{"compound": "lanthanum(III) fluoride", "space_group": "Pmmn", "method": "LDA", "me* [m0]": 5.51}
{"compound": "La2TaPt4Si3", "space_group": "P-4m2", "method": "PBEsol", "calculated bandgap [eV]": 0.00}
{"compound": "Mo2IrCu2Pt3", "space_group": "Pmm2", "method": "PBEsol", "remark": "without LO-TO splitting", "highest optical phonon frequency at Γ [cm⁻¹]": 234}
{"compound": "TiWPt2Si2", "space_group": "P21/m", "method": "PET-OMat-S (machine-learned potential)", "VRH shear modulus G [GPa]": 83.92, "VRH-averaged elastic modulus E [GPa]": 222.6, "Poisson's ratio (Voigt–Reuss–Hill average)": 0.326, "longitudinal wave speed cL in a polycrystal [km s⁻¹]": 5.064, "S-wave velocity of the polycrystalline material [km s⁻¹]": 2.572, "elastic Debye temperature θD [K]": 349.6}
{"compound": "NbNiSi", "space_group": "Imma", "method": "SevenNet-0 (machine-learned potential)", "remark": "without LO-TO splitting", "highest optical phonon frequency at Γ [cm⁻¹]": 408}
{"compound": "CaVI4", "space_group": "P2/m", "method": "r²SCAN+D3(BJ)", "mass per unit volume [g/cm3]": 4.582, "average nearest-neighbor distance ⟨dNN⟩ [Å]": 2.926, "cell length a [Å]": 6.873, "b-axis length [Å]": 4.248, "lattice constant c [Å]": 7.432, "lattice angle β of the conventional cell [degrees]": 90.33}
{"compound": "87R-carborundum", "system": "-1.5% uniaxial strain along [1-100]", "measured": "unstrained SiC (R3m): volume 10.36 Å³/atom (diffraction)", "method": "MACE-MPA-0 (machine-learned potential)", "mean atomic volume [Å^3/atom]": 10.5}
{"compound": "TiWNi2Al4", "space_group": "Pmm2", "method": "r2SCAN", "DOS within ~0.2 eV of EF [states/eV per atom]": 0.586}
{"compound": "YbFeIn2", "space_group": "Cmcm", "method": "PBEsol", "E_form [eV/atom]": -0.13}
{"compound": "Fe2CoAl2Ga2", "space_group": "Fmmm", "system": "-4.5% biaxial strain in the (001) plane", "method": "HSE06", "DOS within ~0.2 eV of EF [states/eV per atom]": 0.169}
{"compound": "NaMnAs2", "space_group": "I4/mmm", "system": "at 1.5 GPa", "method": "PBEsol", "cell length a [Å]": 3.712, "lattice constant c [Å]": 21.92, "mass per unit volume [g/cm3]": 5.009, "average nearest-neighbor distance ⟨dNN⟩ [Å]": 2.606, "mean distance between the sodium site and the 8 closest atoms [Å]": 3.059}
{"compound": "Ba2PtCu", "space_group": "R3m", "system": "-1.5% biaxial strain in the (0001) plane", "method": "HSE06", "DOS within ~0.2 eV of EF [states/eV per atom]": 0.770, "average vF [10⁵ m/s]": 3.762, "E(ε) − E(0) [meV/atom]": 4.229, "average in-plane normal stress (+ tensile, − compressive) [GPa]": -1.173}
{"compound": "Ni2PdIn2", "space_group": "P3m1", "method": "HSE06", "DOS within ~0.2 eV of EF [states/eV per atom]": 0.393}
{"compound": "Hf5ZrC2P2", "space_group": "Amm2", "system": "-1.5% biaxial strain in the (100) plane", "method": "PBEsol", "DOS within ~0.2 eV of EF [states/eV per atom]": 0.312, "E(ε) − E(0) [meV/atom]": 7.991, "average in-plane normal stress (+ tensile, − compressive) [GPa]": -5.551}
{"compound": "Ge3SnSe2Te2", "space_group": "P4mm", "method": "MS0", "calculated bandgap [eV]": 0.41}
{"compound": "MnFe2Al4", "space_group": "R-3m", "method": "PET-OMat-S (machine-learned potential)", "mean atomic volume [Å^3/atom]": 13.6}